Computed values

formula  space group  functional  computed E_g (direct) [eV]  experiment
rock-salt CaSe  Fm-3m  HSEsol  3.92  smallest direct gap = 4.9 eV (at an unstated temperature)